Simulation summary

[optB86b-vdW] α-manganese sulfate: volume = 12.0 Å³/atom; vs experimental value: volume = 12.09 Å³/atom (diffraction)
[PBE0] CuSO4·5H2O (P-1), on the r2SCAN+rVV10 structure: calculated band gap = 5.38 eV
[DFT (r2SCAN)] pyrope garnet Mg3Al2Si3O12: lattice constant a = 11.438 Å; vs experimental value: a = 11.439 Å (30 K, diffraction)
[revPBE] hydrogen trititanate (C2/m, monoclinic): lattice constant a = 16.912 Å, lattice constant b = 3.781 Å, lattice constant c = 9.649 Å, cell angle β = 99.65 degrees
[BLYP] orthorhombic potassium sulfate (remark: without LO-TO splitting): top optical phonon = 1087 cm-1; vs experimental value: highest zone-centre phonon = 1146 cm⁻¹ (powder, Raman)
[DFT (PBE)] Tl2CdSnSe4 (I-42m): energy of formation = -0.46 eV/atom
[r2SCAN0] rhombohedral chromium tribromide: volume = 28.2 Å³/atom; vs experimental value: volume = 25.74 Å³/atom (diffraction)
[optB86b-vdW] WB4 (P63/mmc): bulk modulus = 296 GPa; vs experimental value: WB4 (hexagonal hP10, P63/mmc): bulk modulus = 262.5 GPa (single crystal, 295 K, single-crystal X-ray diffraction under pressure to 54 GPa)
[B3LYP] wolframite indium tantalate: calculated least direct gap = 5.66 eV
[r2SCAN+rVV10] full-Heusler Mn2VGa: spin moment of Mn = 3.33 μB, spin moment of V = 1.96 μB; vs experimental value: ordered moment = -1.28 μB (for Mn, 295 K, neutron diffraction at room temperature), ordered moment = 0.7 μB (for V, with roughly 8% anti-site disorder, at 6 K, by neutron diffraction)
[PBE0] chalcopyrite silver indium telluride: calculated band gap = 1.58 eV; vs experimental value: band gap = 0.95 eV (300 K, thermal gap)
[DFT (PBEsol)] Ni2SiO4 (Fd-3m) (remark: in its own antiferromagnetic order): net moment = 0.00 μB/atom